Experimentally, ZnTa2O6 (Pbcn) has a volume of 11.32 Å³/atom (diffraction). Within PBE+D3, zinc tantalate [P42/mnm] is found to have a volume per atom of 11.6 Å³/atom.
Experiment gives NiGa (Pm-3m) a volume of 12.02 Å³/atom (diffraction). Within HSE06+D3, B2 NiGa [Pm-3m] is found to have a volume per atom of 11.5 Å³/atom.